Computed values

* ZnSnO3 (space group R32), +2% biaxial strain in the (0001) plane: DFT (PBEsol) calculated E$_{gap}$ 0.95 eV; vs experiment: unstrained ZnSnO3 (R-3): optical gap = 3.7 eV (at an unstated temperature, by optical absorption)
* Pb$_3$Se$_2$Te (space group P$\bar{3}$m1): r2SCAN meta-GGA calculated E$_{gap}$ 0.80 eV
* HfTi3O8 (space group Cm), +2% biaxial strain in the (100) plane: PBE0 calculated E$_{gap}$ 4.06 eV
* CPbSiTe (space group R3m): HSE06 hybrid DFT calculated E$_{gap}$ 0.59 eV
* Ge$_3$O$_8$Zr (space group C222), -2% biaxial strain in the (100) plane: GLLB-SC calculated E$_{gap}$ 4.85 eV
* B$_6$N$_5$P (space group P$\bar{6}$2m): DFT (PBEsol) calculated E$_{gap}$ 1.00 eV
* Zn4ZrGeSi2N8 (space group P1): HSE06@PBE calculated E$_{gap}$ 3.65 eV
* F$_3$LiNa$_2$ (space group P$\bar{3}$m1), +2% biaxial strain in the (0001) plane, other dimensions held: HSE06@PBE calculated E$_{gap}$ 8.52 eV
* hafnium(IV) silicate (space group P$\bar{4}$m2): HSE06 hybrid DFT calculated E$_{gap}$ 4.06 eV; vs experiment: HfSiO4 (amorphous): band gap = 6.0 eV
* In$_2$SSe (space group P$\bar{3}$m1): HSE06@PBE calculated E$_{gap}$ 1.23 eV
* InN$_3$ScY (space group P$\bar{3}$m1), +2% biaxial strain in the (0001) plane: DFT (PBE) calculated E$_{gap}$ 0.71 eV
* MgN$_4$Si$_2$Zn (space group Pc), +1.2% uniaxial strain along [010]: HSE06 hybrid DFT calculated E$_{gap}$ 4.94 eV
* gamma-gallium monoselenide: HSE06@PBE calculated E$_{gap}$ 1.70 eV; vs experiment: band gap = 2.0 eV
* AlN$_2$Sc (space group P4/mmm): HSE06 hybrid DFT calculated E$_{gap}$ 1.87 eV
* BeHg$_2$ (space group Amm2): DFT (PBE) calculated E$_{gap}$ 0.00 eV
* BiO$_3$Sc (space group R3c): DFT (PBEsol) calculated E$_{gap}$ 3.07 eV
* Al$_4$NPS$_3$ (space group P$\bar{6}$m2): DFT (PBEsol) calculated E$_{gap}$ 0.00 eV
* PbZr (space group Pm$\bar{3}$m): DFT (PBEsol) calculated E$_{gap}$ 0.00 eV
* HfMoN$_4$Nb$_2$ (space group P2/m): r²SCAN+rVV10 calculated E$_{gap}$ 0.00 eV
* S$_4$TiZr (space group P$\bar{3}$m1), +2% biaxial strain in the (0001) plane: HSE06 hybrid DFT (remark: doubtful: the step to a band edge, which was taken from another method's bands, may not hold here) calculated E$_{gap}$ 0.85 eV
* SnGeSeTe (space group Pm), +5.4% shear strain between [100] and [010]: WC calculated E$_{gap}$ 0.36 eV
* Cu$_3$Ni$_2$ (space group C2/m), -1% uniaxial strain along [100]: r2SCAN meta-GGA calculated E$_{gap}$ 0.00 eV
* Bi$_2$MnS$_4$ (space group R$\bar{3}$m): DFT-LDA calculated E$_{gap}$ 0.60 eV
* CuO$_4$Sn$_2$Zn (space group P4mm), at 2 GPa: r2SCAN meta-GGA calculated E$_{gap}$ 0.00 eV